Computed values

At the DFT-PBEsol level, 6H-ZnSe (space group P63mc, hexagonal) shows an a-axis length of 3.979 angstrom, a unit cell dimension c of 19.53 angstrom, a calculated density of 5.370 g/cm³, a nearest-neighbor distance averaged over all atoms of 2.437 angstrom, a shortest center-to-vertex distance in the Se coordination polyhedron of 2.436 angstrom and a d_max from Se to its first coordination shell of 2.443 angstrom. As measured, ZnSe (cubic, F-43m) has a density of 5.266 g/cm³ (300 K).

At the DFT (r2SCAN) level, Ta2NbWC4 (space group P-6m2) (-3% biaxial strain in the (0001) plane) shows a density of states within about 0.2 eV of the Fermi energy of 0.598 states/eV per atom, an elastic strain energy of 47.51 meV/atom and a half-trace of the in-plane stress tensor (compression negative) of -23.52 GPa.

At the DFT-PBE level, BaSrHfSnO6 (space group F-43m, cubic) shows a mean atomic volume of 14.4 Å³ per atom.

At the PBE+U level, WMoO6 (space group P4mm, tetragonal) shows a mean atomic volume of 14.4 Å³ per atom.

At the DFT-PBEsol level, CuBiO2 (space group R-3m, rhombohedral) (remark: doubtful) shows a density of states within about 0.2 eV of the Fermi energy of 0.139 states/eV per atom.

At the HSE06@PBE level, InAl2BN4 (space group P3m1, trigonal) shows a calculated bandgap energy of 2.43 eV.

According to HSE06@PBE, Zn8S5Se3 (space group P3m1, trigonal) has a calculated bandgap energy of 2.63 eV.

At the Stillinger-Weber (force field) level, zinc-blende CdTe (space group F-43m) (-3% biaxial strain in the (001) plane) shows a mean atomic volume of 33.0 Å³ per atom. When unstrained CdTe (F-43m) is measured, the volume is 34.01 Å³/atom (diffraction).

At the rev-vdW-DF2 level, PbSnZnSe3 (space group P3m1, trigonal) shows an E_f of -0.46 eV/atom.

According to DFT-PBE, SnGe (space group P63mc, hexagonal) has a mean atomic volume of 30.0 Å³ per atom.

At the DFT (r2SCAN) level, cubic SrHfO3 (space group Pm-3m) (at 5 GPa) shows a calculated bandgap energy of 4.43 eV. In the lab, SrHfO3 (cubic perovskite, Pm-3m) at ambient pressure shows a band gap of 6.1 eV.

According to vdW-DF, SnGe5C2 (space group P3m1, trigonal) has a density of states within about 0.4 eV of the Fermi energy of 0.179 states/eV per atom.